DFT results

inverse spinel Fe2MgO4(110) surface [P4_122]
functional: r²SCAN+U
remark: may be polar
surface energy: 1.65 J/m²

AgGeSiP3 [Cc], (010) surface, sites: 1
functional: the study of adsorption in the RPA (on RPBE's orbitals and r²SCAN's structures)
adsorption energy of CO in the RPA: -0.08 eV

wolframite-type O4ScTa [P2/c], substitutional Cr on the Sc site
functional: the study of a defect (r²SCAN, against HSE06's band edges)
defect's formation energy in mid-gap, under the growth that favours it: 0.09 eV
defect's formation energy in mid-gap on its cheapest site, under the growth that favours it: 0.09 eV

Ba2F10Mg2Mn [C2/m], neutral Mn vacancy, Mn-rich limit
functional: r²SCAN+U
formation energy: 5.19 eV

HfNTa [P-3m1]
functional: r2SCAN
density: 14.46 g/cm³
energy above competing phases: 120 meV/atom
cohesive energy: 7.53 eV/atom
states at Fermi level: 0.37 per eV per atom

Hf6NiSb2(10-10) surface [P-62m], NM calculation
functional: PBEsol
work function: 4.09 eV

wurtzite OZn [P6_3mc]
functional: the study of doping limits (r²SCAN, against HSE06's band edges)
p-type doping limit above the valence-band top: 0.02 eV
n-type doping limit below the conduction-band bottom: -1.86 eV

TlBO3 [R-3c]
functional: r²SCAN+rVV10
volume: 11.4 Å³ per atom

RuSb3 [Im-3]
functional: r2SCAN
density: 7.63 g/cm³
energy above competing phases: 69 meV/atom
cohesive energy: 3.63 eV/atom
states at Fermi level: 1.04 per eV per atom

Ba3ZnSb2O9 [P63/mmc]
functional: HSE06
calculated band gap: 4.13 eV

Cd31NiSe32 [P-1]
functional: r2SCAN
formation energy: -0.64 eV per atom

Y5Ge3C [P63/mcm]
functional: r²SCAN+rVV10
density: 5.57 g/cm³
energy above competing phases: 31 meV/atom
cohesive energy: 5.51 eV/atom
states at Fermi level: 0.70 per eV per atom

NaBiSe2 [R-3m]
functional: r²SCAN+rVV10
elongation of the equilibrium shape: 1.01
flatness of the equilibrium shape: 1
mean surface energy of the equilibrium shape: 0.42 J/m²
formation energy of a 5 nm particle: -0.764 eV per atom

CuO3Ta [C2/m]
functional: r2SCAN
depth of the self-trapped electron's level: 0.56 eV
electron self-trapping energy: 0.25 eV
depth of the level of an electron self-trapped on Ta: 0.56 eV

InLaRh [P-62m]
functional: r2SCAN
bulk modulus: 91 GPa

NSi3Ta5 [P6_3/mcm], dilute Ir dopant
functional: r2SCAN
heat of solution of Ir: -0.20 eV
heat of solution of Ir at saturation: 1.19 eV
change of volume by one atom of Ir: 3.8 Å³

MoSe8W3 [P-6m2]
functional: optB86b-vdW
net magnetic moment: 0.00 μB per atom

Ag2CdSnTe4 [I-4]
functional: HSE06
volume: 34.2 Å³ per atom

Ce4S12Si3(11-20) surface [R3c]
functional: r2SCAN
remark: on (11−20), next to Ce and S
barrier to splitting adsorbed H2 in r2SCAN: 1.21 eV
barrier to splitting gaseous H2 in r2SCAN: 1.06 eV
energy of H2's fragments side by side in r2SCAN: 1.01 eV
transition-state energy for splitting H2 in r2SCAN: 1.06 eV

As32Cd8Ge8In15Pd [I-4]
functional: r²SCAN+rVV10
volume: 26.3 Å³ per atom

Ba2S3Zn [Pnma]
functional: r²SCAN+rVV10
elongation of the equilibrium shape: 1.34
flatness of the equilibrium shape: 1.02
share of the equilibrium shape on its main form of face: 45 %
mean surface energy of the equilibrium shape: 0.62 J/m²
formation energy of a 5 nm particle: -1.846 eV per atom
sphericity of the equilibrium shape: 0.896

MgHg2CdS4 [I-42m], interstitial Ag
functional: the study of a defect (r²SCAN+rVV10, against HSE06's band edges)
defect's formation energy in mid-gap, under the growth that favours it: 0.57 eV
interstitial's formation energy in mid-gap, from its element: 0.57 eV

CuSc5Se4 [I4/m]
functional: r²SCAN+rVV10
bulk modulus: 85 GPa

Al8Cu4Pr [I4/mmm]
functional: r2SCAN
bulk modulus: 111 GPa

Cd4Te5Zn [R3m]
functional: HSE06
calculated band gap: 1.57 eV
lab value: Cd4Te5Zn (alloy, F-43m): band gap = 1.57 eV (300 K, optical transmission cut-on)

Ni2TaTe3(10-1) surface [P2_1/m], NM calculation
functional: r²SCAN+rVV10
work function: 4.68 eV

B8C31Cu8N32Rh [P1]
functional: r2SCAN
formation energy: 0.25 eV per atom

bixbyite In2O3, put: acceptor, on: cation, density: 19, kelvin: 700, level: hse06-edges
functional: py-sc-fermi, on r²SCAN's energies with HSE06's band edges
log10 of the free holes per cm³ at 700 K: 11.8
Fermi level at 700 K, above the valence-band top: 1.38 eV

MnO4V [C2/c]
functional: r²SCAN+U
largest atomic moment: 3.33 μB
magnetisation: 0.00 T
lead of parallel spins over the best other order: -2 meV per magnetic atom

Cu3S3Tl(211) surface [Pm-3n]
functional: r2SCAN
surface energy: 0.35 J/m²

LaN2(111) surface [C2/c]
functional: r2SCAN
work function: 2.56 eV

TeZr7 [Fm-3m]
functional: r2SCAN
bulk modulus: 96 GPa